DFT results

DFT-r2SCAN predicts that Ti4InSiN2 (P-6m2, no. 187) has a volume-normalised absorption cross-section of a small spherical particle in water over 400–700 nm of 15 μm²/μm³ and a volume-normalised absorption cross-section of a small spherical particle in water over 700–1350 nm of 5.8 μm²/μm³.

DFT-r2SCAN gives BaRh2Al5 intermetallic (Immm, no. 71) an imaginary part of the interband dielectric function at 0.5 eV of 63, an imaginary part of the interband dielectric function at 0.75 eV of 40, an imaginary part of the interband dielectric function at 1 eV of 31, an imaginary part of the interband dielectric function at 1.25 eV of 26, an imaginary part of the interband dielectric function at 1.5 eV of 18 and an imaginary part of the interband dielectric function at 2 eV of 11.

DFT-r2SCAN gives Ca2MgPd2 intermetallic (P4/mbm, no. 127) a (ρλ)_max (worst transport axis) of 25.3 ×10⁻¹⁶ Ω m².

DFT-r2SCAN predicts that CoGa3 intermetallic (Pnma, no. 62) has an atomic volume of 14 Å3/atom. When CoGa3 (P42/mnm) is measured, the volume is 15.64 Å³/atom (diffraction).

DFT-r2SCAN gives calcium nickel silicide (Ca3Ni2Si3) (Cmcm, no. 63) a mean Ca Bader volume of 14.2 Å³, a mean Ni Bader volume of 18.8 Å³ and a mean Si Bader volume of 24.9 Å³.

DFT-r2SCAN predicts that barium silver gold silicide (Ba2AgAu4Si3) (P-4m2, no. 115) has an atomic volume of 22 Å3/atom.

DFT-r2SCAN predicts that Ni(IO3)2 (P21) has a total magnetic moment per atom of 0.0 Bohr magnetons per atom.

DFT-r2SCAN gives platinum antimonide (Pt4Sb) (Imma, no. 74) a hyperbolic window width of 0.00 eV and a ⟨ε2^inter⟩ (800–2500 nm) of 46.

DFT-r2SCAN predicts that DyPdPb intermetallic (P-62m, no. 189) has a CIE L* of 76, a CIELAB a* (+ red, − green) of 8, a colour coordinate b* of 3 and a chroma C* of 8.

r2SCAN+U predicts that bismuth nickel hafnium oxide (Bi2NiHfO6) (P2_1/c, no. 14) has a maximum spin moment within an atomic sphere of 1.72 Bohr magnetons and an energy by which the best altermagnetic configuration is favored over the best non-altermagnetic one of -2.6 meV per magnetic atom.

r2SCAN+U predicts that manganese vanadium oxide (Mn5VO8) (C2/m, no. 12) has a band gap pressure coefficient of -3.2 meV/GPa, a calculated volume deformation potential of the band gap aV of 0.40 eV, a calculated direct-gap volume deformation potential aV of 0.92 eV, a log-log slope of magnetic moment versus volume of 0.13 and a bulk modulus of 128 GPa.

DFT-r2SCAN gives Ca2Pt4GaGe3 (P-4m2) an imaginary part of the interband dielectric function at 3 eV of 6.1 and an imaginary part of the interband dielectric function at 5 eV of 6.7.

r2SCAN shifted to the HSE06 gap gives rubidium silver beryllium fluoride (RbAg2Be2F7) (R32, no. 155) an index of refraction at 589 nm for light polarized perpendicular to the c-axis of 1.52 and a refractive index nc at 589 nm of 1.50.

DFT-r2SCAN predicts that Ca5Pd4Pt (P4/mmm) has an ωp of 3.99 eV, a √⟨v_F²⟩ of 6.96 ×10⁵ m/s, a ρ0λ product of 22.9 ×10⁻¹⁶ Ω m², an ωp,min of 3.66 eV, a largest principal plasma frequency of 4.59 eV and a ρ × λ (best axis) of 20.2 ×10⁻¹⁶ Ω m².

r2SCAN+U predicts that lithium vanadium oxide (LiV4O10) (P1, no. 1) has a V 3d orbital occupancy per atom of 2.9, a barycentre of the filled part of the V 3d band referenced to the valence band edge Ev of -4.55 eV, an O 2p orbital occupancy per atom of 4.7 and a barycentre of the filled part of the O 2p band referenced to the valence band edge Ev of -3.87 eV.

DFT-r2SCAN gives Hf2Ti2Al3 intermetallic (P6/mmm, no. 191) (remark: metallic, and in good metals electrons carry most of the heat) a κel at 300 K from the Wiedemann–Franz relation of 31 W/m-K, a B/G ratio of 1.27, a vl of 5.93 km/s, a vt of 3.68 km/s, a Debye sound velocity vD of 4.05 km/s, a characteristic Debye temperature Θ of 464 K and a theoretical minimum κL of 1.1 W/m-K.

DFT-HSE06 gives chromium titanium oxide (CrTiO3) (P1, no. 1) a calculated smallest valence-to-conduction band separation at the same k-point of 2.15 eV.

DFT-r2SCAN gives titanium gallium carbide (Ti3GaC) (P2/m, no. 10) an atomic volume of 14 Å3/atom.

DFT-HSE06 gives barium magnesium iridium oxide (Ba3MgIrO6) (R-3c, no. 167) a calculated smallest valence-to-conduction band separation at the same k-point of 1.48 eV.

r2SCAN+rVV10 gives titanium tin telluride (Ti4SnTe8) (R-3m, no. 166) an average QTAIM charge of Ti of 1.46 e, an average QTAIM charge of Sn of 0.87 e and an average QTAIM charge of Te of -0.84 e.

DFT-r2SCAN predicts that lanthanum scandium gallium oxide (La2ScGaO6) (P2_1/c, no. 14) has a shear elastic modulus of 85.0 GPa, a tensile modulus of 219 GPa, a Poisson ratio of 0.29, a density of 6.46 g/cm3, a bulk modulus of 173 GPa and an A^U of 0.12.

DFT-r2SCAN gives Y2GaGe (Amm2) an average QTAIM charge of Y of 1.54 e, an average QTAIM charge of Ga of -1.35 e and an average QTAIM charge of Ge of -1.73 e.

DFT-r2SCAN gives Ca4CuZn3 (Pmm2) a closest Cu–Zn contact distance of 2.50 angstrom, a first-neighbor distance r(Zn–Zn) of 2.57 angstrom, a closest Ca–Cu contact distance of 3.04 angstrom and a closest Ca–Zn contact distance of 3.07 angstrom.

DFT-r2SCAN predicts that La6Mg23Te (Fm-3m) has an average QTAIM charge of La of 1.05 e, an average QTAIM charge of Mg of -0.21 e and an average QTAIM charge of Te of -1.49 e.

DFT-r2SCAN predicts that MgGa8 (I4/mmm) has an imaginary part of the interband dielectric function at 3 eV of 5.4 and an imaginary part of the interband dielectric function at 5 eV of 1.1.

DFT-r2SCAN predicts that NiMn2N2 (C2/m) has a density of states at the Fermi energy of 0.50 per eV per atom.

r2SCAN+rVV10 predicts that PdTe2Se2 (C2/m) has an atomic volume of 27 Å3/atom.

r2SCAN+rVV10 predicts that Ba6Au2Ga (Fmmm) has a log-log slope of magnetic moment versus volume of 5.22 and a bulk modulus of 18.7 GPa.

r2SCAN+U gives K2MnF4 (I4/mmm) a K 3p orbital occupancy per atom of 6.0, a barycentre of the filled part of the K 3p band referenced to the valence band edge Ev of -12.77 eV, a Mn 3d orbital occupancy per atom of 5.2, a barycentre of the filled part of the Mn 3d band referenced to the valence band edge Ev of -1.76 eV, a F 2p orbital occupancy per atom of 5.8 and a barycentre of the filled part of the F 2p band referenced to the valence band edge Ev of -4.08 eV.

r2SCAN with spin–orbit coupling predicts that yttrium cobalt rhodium oxide (Y2CoRhO6) (P2_1/c, no. 14) has a magnitude of the valence-band spin splitting of 0.00 meV, a valence-band spin-splitting constant of 0.00 eV Å, a spin splitting of the conduction band of 0.00 meV and a conduction-band spin-splitting coefficient α of 0.00 eV Å.

DFT-r2SCAN gives LaMgSn2 intermetallic (I-42m, no. 121) a first-neighbor distance r(Sn–Sn) of 2.94 angstrom, a closest Mg–Sn contact distance of 3.06 angstrom and a closest La–Sn contact distance of 3.27 angstrom.

DFT-r2SCAN gives NdPd2Si (Pnma) a Nd 5d orbital occupancy per atom of 2.1, an occupied Nd 5d band center relative to the Fermi level of -2.86 eV, a Pd 4d orbital occupancy per atom of 9.3, an occupied Pd 4d band center relative to the Fermi level of -3.62 eV, a Si 3p orbital occupancy per atom of 2.9 and an occupied Si 3p band center relative to the Fermi level of -3.38 eV.